Computed values

According to MACE-MPA-0 (machine-learned potential), HfZrO4 in Pmmn has an atomic volume of 11.5 Å³/atom.
According to MACE-MPA-0 (machine-learned potential), Fe2CoNi in P4mm (+0.75% uniaxial strain along [100]) has an atomic volume of 11.5 Å³/atom.
According to PET-OMAD-S (machine-learned potential), Sc2AlBN4 in Cm has an atomic volume of 11.0 Å³/atom.
At the AM05 level, Nb2AsP in Imm2, no. 44 (-1% biaxial strain in the (001) plane) shows an atomic volume of 16.2 Å³/atom.
In the lab, K3Sb (P63/mmc) at ambient pressure shows a volume of 42.02 Å³/atom (diffraction). At the PET-OMat-S+D3(BJ) (machine-learned potential) level, K3Sb in Fm-3m, no. 225 (at 2 GPa) shows an atomic volume of 32.8 Å³/atom.
According to DFT-LDA, GaB2PAs2 in P3m1, no. 156 has an atomic volume of 15.4 Å³/atom.
According to GGA-PBEsol, WMoCSi in P3m1 (-1% biaxial strain in the (0001) plane) has an atomic volume of 12.2 Å³/atom.
At the GGA-PBE level, MoW2Si6 in C222, no. 21 shows an atomic volume of 13.6 Å³/atom.
In experiments on Bi (R-3m), the volume is 35.07 Å³/atom (78 K, diffraction). At the GGA-PBEsol level, rhombohedral Bi in R-3m shows an atomic volume of 34.4 Å³/atom.
According to GGA-PBE, WTa5C6 in Cmmm, no. 65 has an atomic volume of 11.1 Å³/atom.
At the LAK level, In2O2Te in I4/mmm, no. 139 shows an atomic volume of 18.5 Å³/atom.
According to PET-OMat-S (machine-learned potential), ZrTaSi4 in F222 has an atomic volume of 15.6 Å³/atom.